Calculated properties

GGA-PBEsol run on CoAg in R-3m finished: magnetic moment per atom = 0.85 μ_B/atom
LDA run on SnSi3 in P3m1 (remark: doubtful: it includes the strain energy of another functional's geometry) finished: E_f = 0.15 eV per atom
PET-OMat-S+D3(BJ) (machine-learned potential) run on HfZrS4 in P-1 finished: average volume per atom = 21.7 Å³ per atom
r2SCAN+rVV10 run on In4Sn3Pb in I-42m, point defect Bi_{Pb}, substituted fraction x = 1/4 (remark: doubtful: it includes the strain energy of another functional's geometry) finished: substitutional energy = -0.18 eV
GGA-PBE run on (11-20) MgZn3O4 surface in P3m1, 6.6 Å thin film finished: calculated bandgap = 1.76 eV; vs measured: Mg0.25Zn0.75O (alloy, wurtzite, P63mc): band gap = 3.8 eV (film, 300 K, optical absorption)
GGA-PBEsol run on (110) zinc-blende GaSb surface, 13.0 Å thin film finished: electron affinity (EA) = 4.12 eV; vs measured: electron affinity = 4.06 eV (single crystal, (110) face, photoelectric threshold minus gap)
r²SCAN run on (11-20) Al2Cu surface in P-3m1, 7.1 Å thin film (remark: doubtful) finished: DOS within ~0.2 eV of EF = 0.465 states/eV per atom
rev-vdW-DF2 run on Ge7C in P3m1, Ga substituting for Ge (site 5 of 7), 14.3% Ga finished: DOS within ~0.4 eV of EF = 0.206 states/eV per atom
GGA-PBE run on (100) tetragonal HfO2 surface, 3.6 Å thin film finished: mean distance to the closest neighbouring atom = 1.989 angstrom, height difference between the highest and lowest nuclei in the film = 1.883 angstrom, shortest interatomic distance = 1.989 angstrom
mBJ run on Mg2TiGeO6 in R3, neutral F interstitial, 40-atom cell finished: net μ_spin per cell = 1 Bohr magnetons, largest single-site spin moment (m_max) = 0.211 Bohr magnetons
HSE run on NaAsF6 in Fm-3m finished: calculated bandgap = 7.58 eV
GGA-PBEsol run on B6C3SeS2, two-dimensional crystal finished: harmonic average of the effective mass of holes over crystal directions = 0.388 mₑ, Γ-point frequency of the computational cell's topmost phonon branch = 1005 1/cm